DFT results

Crystal	Space group	Case	Theory	Remark	Result	measured
GaYGeO$_{5}$	Pbam	-	DFT-r2SCAN	-	enthalpy of formation -2.62 eV atom⁻¹	-
Ba2BiAsH2	P-4m2	-	the learned potential PET-MAD, at its own relaxed structure and not DFT's	-	equilibrium volume predicted by a machine-learned interatomic potential 27.98 Å^3/atom; E$_{f}$ (MLIP energies, MLIP-relaxed geometries) -0.703 eV atom⁻¹; ML-potential decomposition energy (negative if stable, all structures relaxed with the same potential) 141 meV atom⁻¹	-
KBiF6	Fm-3m	-	DFT-r2SCAN	-	crystallographic density D$_{x}$ 3.03 g/cm3; E$_{compound}$ − E$_{competing}$ phases 22 meV atom⁻¹; cohesive energy of the solid 3.42 eV atom⁻¹	-
PtYLiGe	F$\bar{4}$3m	-	DFT-r2SCAN	-	enthalpy of formation -0.78 eV atom⁻¹	-
InTe	P6$_{3}$/mmc	-	r2SCAN+rVV10	-	average volume per atom 35.6 Å^3/atom	InTe (Fm-3m): volume 29.22 Å³/atom (diffraction)
Sc$_{3}$Dy$_{2}$S$_{6}$	C2/m	-	DFT-r2SCAN	-	enthalpy of formation -2.28 eV atom⁻¹	-
Bi$_{2}$KSbO$_{6}$	R3	-	DFT-r2SCAN	without LO-TO splitting	maximum zone-center phonon frequency (no LO-TO splitting) 714 cm^-1	-
CoF$_{2}$	Fm$\bar{3}$m	-	DFT-HSE06	-	calculated direct gap E$_{g}$^dir 5.76 eV; crystallographic density D$_{x}$ 5.17 g/cm3	CoF2 (tetragonal, P42/mnm): density 4.46 g/cm³
LiNaCO$_{3}$	P$\bar{6}$c2	-	HSE06+D3	-	magnetization M 0.00 Bohr magnetons per atom	-
CaInBr3	Cmcm	-	DFT-HSE06	-	calculated band gap 3.75 eV	-
Zn$_{5}$Li$_{4}$Si$_{3}$	Pmm2	-	r2SCAN+rVV10	-	crystallographic density D$_{x}$ 4.18 g/cm3; cohesive energy of the solid 2.55 eV atom⁻¹; density of states at the Fermi energy 0.238 per eV per atom	-
V$_{2}$CeCaO$_{8}$	I$\bar{4}$m2	-	the Bethe-Salpeter equation (on r2SCAN's bands)	-	Bethe-Salpeter binding energy E$_{b}$ of the first singlet exciton 0.904 eV; energy separation from S$_{1}$ to the first bright excitonic state 0.000 meV; total oscillator strength f$_{tot}$ of the first bright exciton 0.37 per nm³; oscillator strength f of the lowest-energy bright exciton, maximized over light polarization 1.1 per nm³; E(S$_{1}$) − E(T$_{1}$) 5.2 meV	-
NaHgAs	Pbcm	-	r2SCAN+rVV10	-	crystallographic density D$_{x}$ 6.43 g/cm3; E$_{compound}$ − E$_{competing}$ phases 36 meV atom⁻¹; cohesive energy of the solid 1.95 eV atom⁻¹	-
Ba2Y5Mg6	P4/mmm	-	DFT-r2SCAN	-	enthalpy of formation -0.07 eV atom⁻¹	-
BN	P$\bar{6}$m2	-	optB86b-vdW	-	enthalpy of formation -1.33 eV atom⁻¹	BN (phase not stated): formation enthalpy -252.3 kJ/mol (298 K)
Pr$_{4}$O$_{4}$TeSe	P4/mmm	-	DFT-r2SCAN	4f levels left out	calculated band gap 2.17 eV	-
Ti$_{3}$MgN$_{4}$	R$\bar{3}$m	-	PBEsol, at 300 K with vibrations	-	atomic volume at room temperature with phonon contributions (PBEsol) 9.59 Å^3/atom	-
Bi$_{2}$PbS$_{4}$	R$\bar{3}$m	-	DFT-HSE06	-	calculated direct gap E$_{g}$^dir 1.53 eV	-
MgPbLi$_{2}$S$_{4}$	Pmn2$_{1}$	-	DFT-r2SCAN	-	average volume per atom 22.9 Å^3/atom	-
PdLi$_{2}$H$_{4}$	P4$_{2}$/mnm	temperature: 600, bands: hse06, doping: 21	r2SCAN's bands fitted to HSE06's (with spin-orbit coupling)	-	signed HSE06+SOC energy gap of the underlying bands (negative = overlap) 3.38 eV	-
CuPSe3	R-3	-	DFT-PBEsol	-	crystallographic density D$_{x}$ 5.18 g/cm3; density of states at the Fermi energy 0.69 per eV per atom	-
tetragonal TlS	I4/mcm	-	DFT-HSE06	-	calculated band gap 1.29 eV	band gap 0.9 eV
SrRbAs	F$\bar{4}$3m	-	DFT-HSE06	-	calculated band gap 1.38 eV	-
UOBr$_{4}$	I4/m	-	the Bethe-Salpeter equation (on r2SCAN's bands)	-	total oscillator strength f$_{tot}$ of the first bright exciton 0.11 per nm³; E(S$_{1}$) − E(T$_{1}$) 3.7 meV; oscillator strength f of the lowest-energy bright exciton, maximized over light polarization 0.2 per nm³; Bethe-Salpeter binding energy E$_{b}$ of the first singlet exciton 1.486 eV; energy separation from S$_{1}$ to the first bright excitonic state 565 meV	-
zinc-blende ZnSe	F-43m	-	DFT-HSE06	-	magnetization M 0.00 Bohr magnetons per atom	-
RuMgLu$_{2}$	P4/mmm	-	DFT-r2SCAN	-	magnetization M 0.00 Bohr magnetons per atom	-
SnMgBaNa$_{3}$	P4/nmm	-	DFT-r2SCAN	-	enthalpy of formation -0.28 eV atom⁻¹	-
In$_{2}$CuTe$_{3}$Br	P1	-	r2SCAN+rVV10	-	crystallographic density D$_{x}$ 5.45 g/cm3; E$_{compound}$ − E$_{competing}$ phases 72 meV atom⁻¹; cohesive energy of the solid 3.04 eV atom⁻¹	-
AcLi$_{2}$RbF$_{6}$	P4/mmm	-	DFT-r2SCAN	-	high-frequency dielectric constant ε$_{∞}$ 2.40; lowest Γ-point optical vibrational wavenumber 67 cm^-1; maximum phonon frequency ω$_{max}$ at Γ (with NAC) 533 cm^-1; mean polar phonon frequency 120 cm^-1	-
SnSe	I4mm	-	r2SCAN+rVV10	-	average volume per atom 27.0 Å^3/atom	SnSe (Fm-3m): volume 27.27 Å³/atom (diffraction)
NbSi$_{2}$P$_{4}$H	P6$_{3}$/mmc	-	DFT-HSE06	-	calculated band gap 2.07 eV	-
CsBrCl$_{2}$	R$\bar{3}$m	-	DD-r2SCANH with spin-orbit coupling	-	DD-r2SCANH minimum direct gap minus fundamental gap 0.23 eV	-